Calculations on Zn2HgS2Te (P3m1) with DFT-PBEsol yield a bulk modulus B_0 of 58 GPa. With DFT-PBE, we obtain for ordered Mg0.5Zn0.5O (R-3m) a bulk modulus B_0 of 153 GPa. With MACE-MPA-0 (machine-learned potential), we obtain for Pd4Au3Ag (C2/m) a bulk modulus B_0 of 139 GPa. With PBE+D3(BJ), we obtain for β-InSe a bulk modulus B_0 of 26 GPa. Measurements on InSe (3-layer polytype, R3m) find a bulk modulus of 35 GPa (ultrasonic measurement). Calculations on Sr2SnPbO6 (P4/mmm) with SevenNet-l3i5 (machine-learned potential) yield a bulk modulus B_0 of 119 GPa. With PET-OMat-S (machine-learned potential), we obtain for InGa2PBi2 (P3m1) a bulk modulus B_0 of 38 GPa. With PET-OMAD-S (machine-learned potential), we obtain for Ti2NbN2 (R3m) a bulk modulus B_0 of 219 GPa. Calculations on ordered Si1.5Ge1.5N4 (R3) with PET-OMat-S+D3(BJ) (machine-learned potential) yield a bulk modulus B_0 of 224 GPa. Calculations on Fe4Co3Mn (Cmmm) with MACE-MPA-0 (machine-learned potential) yield a bulk modulus B_0 of 179 GPa. With DFT (LDA), we obtain for TlInS2-III a bulk modulus B_0 of 60 GPa. Calculations on Co2AgCu (R3m) with SevenNet-0 (machine-learned potential) yield a bulk modulus B_0 of 120 GPa. Calculations on BaAl2 (Fd-3m) with DFT-PBE yield a bulk modulus B_0 of 42 GPa. With PET-MAD-S 1.6 (machine-learned potential), we obtain for NbW3 (Ama2) a bulk modulus B_0 of 218 GPa. Calculations on wurtzite CdSe with DFT (LDA) yield a bulk modulus B_0 of 58 GPa. As measured, it has a bulk modulus of 53 GPa (wurtzite). Calculations on rock-salt LaN with PET-MAD-S 1.6 (machine-learned potential) yield a bulk modulus B_0 of 136 GPa. Experimentally, it has a bulk modulus of 135 GPa (rocksalt (B1), powder, 300 K, high-pressure XRD). With Stillinger-Weber (force field), we obtain for ordered Hg0.5Zn0.5Se0.5Te0.5 (R3m) a bulk modulus B_0 of 55 GPa. Calculations on ordered In0.5Ga0.5S (P-6m2) (cell parameters taken from InGaSe2) with PBE+D3(BJ) yield a bulk modulus B_0 of 12 GPa. With PET-OMat-S (machine-learned potential), we obtain for HfPb4Ge5 (I-4) a bulk modulus B_0 of 40 GPa. Calculations on Ni9In3C (P4/mmm) with MACE-MPA-0 (machine-learned potential) yield a bulk modulus B_0 of 156 GPa. Calculations on ordered Zr0.5Hf0.5N (P4/mmm) (cell parameters taken from ZrTiN2) with PET-MAD-S 1.6 (machine-learned potential) yield a bulk modulus B_0 of 309 GPa. With DFT-PBEsol, we obtain for TiNbCN (P4/mmm) a bulk modulus B_0 of 307 GPa. Calculations on Pt2AuAg (Pmm2) with SevenNet-0 (machine-learned potential) yield a bulk modulus B_0 of 173 GPa. Calculations on pyrite-type PtP2 (Pa-3) with DFT-PBEsol yield a bulk modulus B_0 of 197 GPa. Calculations on Hg6SSe4Te (P3m1) with DFT-PBE yield a bulk modulus B_0 of 41 GPa.